Calculated properties

PBEsol predicts that Li₂BaTe₂ [No. 164] has a lowest ω_opt(Γ) (< 0 if imaginary) of 68.21 cm-1, a mean high-frequency relative permittivity of 5.829, a lattice thermal conductivity (κxx + κyy + κzz)/3 at 300 K of 5.009 W/(m·K), a phonon thermal conductivity perpendicular to the c-axis at 300 K of 5.248 W/(m·K), a c-axis lattice thermal conductivity at 300 K of 4.530 W/(m·K) and a direction-averaged lattice contribution to the thermal conductivity at 300 K with every element isotopically pure of 5.178 W/(m·K).
r2SCAN gives GaB₂P₃ [No. 156] a lowest ω_opt(Γ) (< 0 if imaginary) of 114.0 cm-1.
LDA predicts that IrPt₂Cu [No. 47] has a lowest ω_opt(Γ) (< 0 if imaginary) of 98.16 cm-1.
PET-OMat-S (machine-learned potential) predicts that DyCuP₂ [No. 119] has a lowest ω_opt(Γ) (< 0 if imaginary) of 65.86 cm-1.
PET-OMat-S (machine-learned potential) gives Ta3MoO6 [R3] (on the lattice of V3MoO6) a lowest ω_opt(Γ) (< 0 if imaginary) of -82.62 cm-1.
PBEsol gives MnB4 [Pnnm] a lowest ω_opt(Γ) (< 0 if imaginary) of 278.3 cm-1.
HSE06 gives CsMg4PAs2 [P4/mmm] (+1% biaxial strain in the (100) plane) a lowest ω_opt(Γ) (< 0 if imaginary) of 34.48 cm-1.
PET-OMat-S (machine-learned potential) gives WPd₃ [No. 139] (at 5 GPa) a lowest ω_opt(Γ) (< 0 if imaginary) of 120.9 cm-1.
r2SCAN predicts that hexagonal tungsten carbide (+1.5% biaxial strain in the (11-20) plane) has a lowest ω_opt(Γ) (< 0 if imaginary) of 525.3 cm-1.
HSE06 predicts that Ba2Rh [Fm-3m] (on the lattice of Sr2Rh) has a lowest ω_opt(Γ) (< 0 if imaginary) of 76.68 cm-1.
WC gives Ag₅Al [No. 123] (at 3 GPa) a lowest ω_opt(Γ) (< 0 if imaginary) of 72.42 cm-1.
Tersoff (force field) predicts that zincblende SiGe (+2.25% uniaxial strain along [110], other dimensions held) has a lowest ω_opt(Γ) (< 0 if imaginary) of 425.2 cm-1.
PBEsol gives MgZn₂S₂Se [No. 119] a lowest ω_opt(Γ) (< 0 if imaginary) of 66.82 cm-1, a lattice thermal conductivity (κxx + κyy + κzz)/3 at 300 K of 12.25 W/(m·K), a phonon thermal conductivity perpendicular to the c-axis at 300 K of 13.62 W/(m·K) and a direction-averaged lattice contribution to the thermal conductivity at 300 K with every element isotopically pure of 12.64 W/(m·K).
vdW-DF3-opt1 gives Cs₃RbTe₂ [No. 115] (-1.5% biaxial strain in the (001) plane) a lowest ω_opt(Γ) (< 0 if imaginary) of 35.90 cm-1.
PET-OMAD-S (machine-learned potential) predicts that In4AlPAs4 [Imm2] (+3% uniaxial strain along [100]) has a lowest ω_opt(Γ) (< 0 if imaginary) of 44.21 cm-1.
r2SCAN predicts that beta-silicon nitride (+2.25% shear strain between [0001] and [1-100]) has a lowest ω_opt(Γ) (< 0 if imaginary) of 185.1 cm-1, a mean high-frequency relative permittivity of 4.007 and a directionally averaged long-wavelength refractive index of 2.002. When unstrained Si3N4 (P63/m) is measured, the electronic permittivity is 4. When unstrained Si3N4 (β, P63/m) is measured, the refractive index is 2.02 (single crystal, at 589 nm, in the basal plane, immersion).